Computed values

rhombohedral Hg$_{3}$MgS$_{2}$Se$_{2}$ in R-3m by r²SCAN → electronic DOS in a window of about ±0.2 eV centered on the Fermi energy 0.383 states/eV per atom
tetragonal Al$_{3}$W in P4/mmm by HSE (remark: doubtful) → electronic DOS in a window of about ±0.2 eV centered on the Fermi energy 0.324 states/eV per atom, average Fermi velocity 7.082 10⁵ m/s
orthorhombic CMoSiW in Pmm2 by GGA-PBEsol → electronic DOS in a window of about ±0.2 eV centered on the Fermi energy 0.465 states/eV per atom, average Fermi velocity 3.955 10⁵ m/s, Hill shear modulus 111.8 GPa, Hill Young's modulus E$_{H}$ 294.1 GPa, direction-averaged Drude plasma frequency 4.336 eV, orientation-averaged ρλ product 12.67 10⁻¹⁶ Ω m²
tetragonal LuY$_{4}$ in I4/m by r²SCAN → electronic DOS in a window of about ±0.2 eV centered on the Fermi energy 1.657 states/eV per atom, direction-averaged Drude plasma frequency 3.728 eV, intraband plasma energy for polarisation parallel to the basal plane 3.610 eV, intraband plasma energy for polarisation parallel to the c axis 3.954 eV, orientation-averaged ρλ product 11.90 10⁻¹⁶ Ω m², ρλ figure of merit for basal-plane transport 12.80 10⁻¹⁶ Ω m²
tetragonal Ag$_{4}$CuIr in I422 by HSE → electronic DOS in a window of about ±0.2 eV centered on the Fermi energy 0.262 states/eV per atom
rhombohedral NSeTiZr in R3m, with the lattice vectors of ZrTiCSe by LDA (VWN) → electronic DOS in a window of about ±0.2 eV centered on the Fermi energy 0.588 states/eV per atom, average Fermi velocity 3.893 10⁵ m/s
monoclinic Bi$_{2}$CaIn$_{4}$ in C2/m by N12 → electronic DOS in a window of about ±0.2 eV centered on the Fermi energy 0.482 states/eV per atom
1T-TiTe2 in P-3m1, +3% shear strain between [1-100] and [11-20] by DFT-LDA → electronic DOS in a window of about ±0.2 eV centered on the Fermi energy 0.471 states/eV per atom, average Fermi velocity 4.444 10⁵ m/s, E$_{strained}$ − E$_{unstrained}$ 2.431 meV atom⁻¹, τ 1.061 GPa
monoclinic AlBa$_{2}$Cu$_{3}$ in Cm by r²SCAN → electronic DOS in a window of about ±0.2 eV centered on the Fermi energy 0.649 states/eV per atom
tetragonal AlAuBaGa$_{2}$ in I-4m2 by HSE → electronic DOS in a window of about ±0.2 eV centered on the Fermi energy 0.352 states/eV per atom
Ti2GaN in R-3m, at 10 GPa by GGA-PBEsol → electronic DOS in a window of about ±0.2 eV centered on the Fermi energy 0.369 states/eV per atom, average Fermi velocity 3.674 10⁵ m/s
tetragonal Mo$_{2}$NiRu in I4/mmm by HSE → electronic DOS in a window of about ±0.2 eV centered on the Fermi energy 0.408 states/eV per atom, average Fermi velocity 8.231 10⁵ m/s
cubic AlIrRhZn in F-43m, -2.4% biaxial strain parallel to (110), zero out-of-plane strain by HSE → electronic DOS in a window of about ±0.2 eV centered on the Fermi energy 0.180 states/eV per atom, average Fermi velocity 12.41 10⁵ m/s, E$_{strained}$ − E$_{unstrained}$ 27.65 meV atom⁻¹, ⟨σ$_{∥}$⟩ (tension positive) -14.84 GPa
tetragonal As$_{2}$BiCsZn$_{4}$ in P4/mmm, at 2 GPa by SCAN → electronic DOS in a window of about ±0.2 eV centered on the Fermi energy 0.093 states/eV per atom
hexagonal Cu$_{3}$Sn in P6$_{3}$/mmc by DFT-LDA (remark: doubtful) → electronic DOS in a window of about ±0.2 eV centered on the Fermi energy 0.281 states/eV per atom
orthorhombic Ir$_{2}$Nb$_{3}$Zr$_{3}$ in Pmm2, with the lattice vectors of Ti$_{3}$Nb$_{3}$Ir$_{2}$ by OFR2 → electronic DOS in a window of about ±0.2 eV centered on the Fermi energy 0.742 states/eV per atom
monoclinic AuPdZn in Cm, -2.25% equibiaxial strain in (001) by r2SCAN+SOC → electronic DOS in a window of about ±0.2 eV centered on the Fermi energy 0.237 states/eV per atom, E$_{strained}$ − E$_{unstrained}$ 10.28 meV atom⁻¹, ⟨σ$_{∥}$⟩ (tension positive) -4.836 GPa
tetragonal CaPtSn in P4/nmm by vdW-DF3-opt2 → electronic DOS in a window of about ±0.2 eV centered on the Fermi energy 0.593 states/eV per atom
monoclinic CuRhTe$_{4}$ in P2/m, ε_[100] = -0.8%, uniaxial by HSEsol → electronic DOS in a window of about ±0.2 eV centered on the Fermi energy 0.252 states/eV per atom
rhombohedral BiSc$_{2}$Se in R-3m, with the lattice vectors of In$_{2}$BiSe by MS-B86bl → electronic DOS in a window of about ±0.2 eV centered on the Fermi energy 0.615 states/eV per atom, average Fermi velocity 3.764 10⁵ m/s
orthorhombic Al$_{4}$AsN$_{3}$ in Pmm2 by r²SCAN → electronic DOS in a window of about ±0.2 eV centered on the Fermi energy 0.100 states/eV per atom
AuAg in P-3m1 by r2SCAN+SOC → electronic DOS in a window of about ±0.2 eV centered on the Fermi energy 0.290 states/eV per atom, average Fermi velocity 12.61 10⁵ m/s
BaZnGa3 in I-4m2 by vdW-DF2 → electronic DOS in a window of about ±0.2 eV centered on the Fermi energy 0.433 states/eV per atom
hexagonal Co$_{3}$Ge$_{2}$Sn in P6/mmm by r²SCAN → electronic DOS in a window of about ±0.2 eV centered on the Fermi energy 0.329 states/eV per atom
TiSn2S6 in P-31m by rVV10 (remark: doubtful) → electronic DOS in a window of about ±0.2 eV centered on the Fermi energy 0.203 states/eV per atom
tetragonal AsO$_{2}$SbSc$_{2}$Zn$_{2}$ in P4mm by r²SCAN → electronic DOS in a window of about ±0.2 eV centered on the Fermi energy 0.152 states/eV per atom
cubic AuCu$_{4}$Hf in F-43m by HSE → electronic DOS in a window of about ±0.2 eV centered on the Fermi energy 0.387 states/eV per atom
monoclinic RhS$_{2}$Te in C2/m, +0.8% equibiaxial strain in (001) by HISS → electronic DOS in a window of about ±0.2 eV centered on the Fermi energy 0.242 states/eV per atom, average Fermi velocity 7.308 10⁵ m/s, E$_{strained}$ − E$_{unstrained}$ 1.682 meV atom⁻¹, ⟨σ$_{∥}$⟩ (tension positive) 1.604 GPa
cubic AlMgRh$_{2}$ in Fm-3m by N12 → electronic DOS in a window of about ±0.2 eV centered on the Fermi energy 0.289 states/eV per atom, average Fermi velocity 8.016 10⁵ m/s
Ag in Fm-3m, -0.8% uniaxial strain along [111] by r²SCAN → electronic DOS in a window of about ±0.2 eV centered on the Fermi energy 0.257 states/eV per atom, average Fermi velocity 14.75 10⁵ m/s, direction-averaged Drude plasma frequency 9.333 eV, intraband plasma energy for polarisation parallel to the basal plane 9.316 eV, intraband plasma energy for polarisation parallel to the c axis 9.367 eV, orientation-averaged ρλ product 8.527 10⁻¹⁶ Ω m²; vs experiment: unstrained Ag (Fm-3m): plasma energy 9.12 eV (Drude model), plasma energy 9.2 eV (Drude fit with constant interband permittivity), plasma energy 9.01 eV (from infrared optical properties)
hexagonal Co$_{3}$N, ε_[0001] = +1.5%, uniaxial by r²SCAN → electronic DOS in a window of about ±0.2 eV centered on the Fermi energy 0.950 states/eV per atom, spin polarisation near the Fermi level -71.53 %, maximum local spin moment 1.317 μ_B, E$_{strained}$ − E$_{unstrained}$ 1.303 meV atom⁻¹, axial stress under uniaxial loading (tensile positive) 2.810 GPa
fcc Pd, ε_[111] = -0.8%, uniaxial by r²SCAN → electronic DOS in a window of about ±0.2 eV centered on the Fermi energy 2.131 states/eV per atom, average Fermi velocity 2.954 10⁵ m/s, direction-averaged Drude plasma frequency 7.365 eV, intraband plasma energy for polarisation parallel to the basal plane 7.285 eV, intraband plasma energy for polarisation parallel to the c axis 7.523 eV, orientation-averaged ρλ product 4.466 10⁻¹⁶ Ω m²; vs experiment: unstrained Pd (Fm-3m): plasma energy 5.46 eV (Drude fit by eye to infrared optical constants), plasma energy 5.5 eV